SCAN+rVV10 run on CBr4 in I-42m, at 3 GPa finished: mh* (harmonic average over directions) = 1.011 m0
DFT-HSE06 run on BaSrAl4S8 in C222, orthorhombic, -2% equibiaxial strain in (100) finished: calculated band gap = 4.84 eV
AK13 run on SnBi4S7 in Cm, monoclinic, in the unit cell of GeBi4S7 finished: calculated band gap = 0.98 eV
r2SCAN+D3(BJ)-ATM run on C6H4BrNO2 in P-1, triclinic, at 1.5 GPa finished: calculated band gap = 3.32 eV
HSEsol run on AlCoNiCu in Pmmm, orthorhombic finished: calculated band gap = 0.00 eV
DD-r2SCANH run on Sr2Sc2O5 in P4/mmm, tetragonal, -2.25% equibiaxial strain in (100) finished: calculated direct band gap = 4.619 eV
DFT-HSE06 run on cubic perovskite SrVO3 finished: V/N = 11.2 Å³/atom [observed: volume = 11.35 Å³/atom (diffraction)]
DFT-r2SCAN run on ZrSiC2 in P3m1, trigonal finished: a-axis lattice constant = 3.355 Å, unit-cell parameter c = 27.45 Å, calculated density = 4.447 g cm⁻³, ⟨dNN⟩ = 1.965 Å, distance from silicon to the closest atom in its first coordination shell = 1.844 Å, maximum distance from Si to its first-shell neighbors = 2.017 Å
rev-vdW-DF2 run on Hf2S3Te in C2/m, -2% uniaxial strain along [010] finished: V/N = 23.9 Å³/atom
DFT-HSE06 run on indium monobismuthide in P4/mmm, tetragonal, at 1 GPa (remark: doubtful) finished: mean carrier speed at the Fermi energy = 10.08 10⁵ m/s
DFT-PBEsol run on Lu2OS2 in P21/c, at 5 GPa finished: V/N = 16.9 Å³/atom
rigid-ion Morse (force field) run on lithium metagermanate in Cmc2_1, orthorhombic finished: V/N = 11.0 Å³/atom [observed: volume = 10.66 Å³/atom (diffraction)]
HLE16 run on MnGeF4 in C2/c finished: net spin moment = 0.83 μB/atom
HSEsol run on Pd3Ni3GeSi5 in P4mm, tetragonal finished: V/N = 12.7 Å³/atom
AM05 run on chalcopyrite cadmium silicon diarsenide in I-42d, tetragonal finished: V/N = 23.9 Å³/atom
HSE06+D3(BJ) run on C8H5ClN4 in P-1, triclinic finished: calculated direct band gap = 3.941 eV
vdW-DF-C09 run on Al4N2AsSb in P3m1, trigonal, at 10 GPa finished: calculated band gap = 0.00 eV
r2SCAN+rVV10 run on Ti2Ru2CoCuAl2 in I-4, tetragonal finished: DOS within ~0.4 eV of EF = 0.418 states/eV per atom, E − E(P-4m2 order, 100% unlike pairs) = -12.01 meV per atom
DFT-PBEsol run on Ba5Hf4O13 in I4/mmm, tetragonal, +1% axial strain in the [001] direction finished: V/N = 15.0 Å³/atom
rVV10 run on C9H8BrNO in P-1, triclinic finished: a-axis lattice constant = 7.407 Å, b = 7.450 Å, unit-cell parameter c = 9.120 Å, calculated density = 1.882 g cm⁻³, ⟨dNN⟩ = 1.191 Å [observed: a = 7.471, b = 7.526, c = 9.411 Å (298 K, X-ray diffraction, on the paper's own axes)]
DFT-r2SCAN run on TaPd7 in I4/mmm, +3% biaxial strain in the (110) plane (remark: doubtful) finished: energy relative to the unstrained structure = 27.73 meV per atom
SCAN run on PbGe3O8 in C2/m, monoclinic finished: mh* (harmonic average over directions) = 1.449 m0
DFT-PBEsol run on Mn6Al2BC in R-3m, rhombohedral finished: net spin moment = 0.91 μB/atom
MACE-MPA-0 (machine-learned potential) run on W2B in I4/mcm, -1.5% uniaxial strain along [001] finished: V/N = 12.2 Å³/atom [observed: unstrained W2B (I4/mcm): volume = 12.26 Å³/atom (diffraction)]
rVV10 run on Cu3Au-type PtCu3 (remark: doubtful) finished: mean carrier speed at the Fermi energy = 5.054 10⁵ m/s
r2SCAN+D3(BJ) run on 36H-carborundum, -1.5% equibiaxial strain in (0001) finished: electron band mass = 0.52 m0 [observed: unstrained SiC (alpha, wurtzite, P63mc): electron mass = 0.6 m_e (300 K)]
PBEsol+DMFT run on Mn2RuGa3 in P4/mmm, tetragonal finished: maximum long-time d-shell magnetic moment in the paramagnetic phase = 3.038 μ_B, largest equal-time local magnetic moment of any d shell = 3.305 μ_B
DFT-HSE06 run on Hf4Ti2SiGe3 in Amm2, orthorhombic, -2.4% axial strain in the [100] direction finished: V/N = 17.5 Å³/atom
B3PW91 run on CdTiN2 in Pna2_1, orthorhombic finished: calculated band gap = 3.45 eV
DFT (LDA) run on PtZr3S6Se2 in R-3m, rhombohedral (remark: doubtful: the gap is so narrow that the bands may be crossed or inverted) finished: calculated direct band gap = 0.341 eV
DFT-r2SCAN run on Cu4Ag3Sn3 in P3m1, trigonal finished: calculated density = 8.281 g cm⁻³, ⟨dNN⟩ = 2.561 Å, a-axis lattice constant = 4.191 Å, unit-cell parameter c = 12.31 Å, average distance from the Ag site to its 10 nearest neighbors = 2.910 Å
DFT-HSE06 run on Mo2SnS2Se4 in P3m1 (remark: doubtful: the gap is so narrow that the bands may be inverted) finished: mh* (harmonic average over directions) = 0.847 m0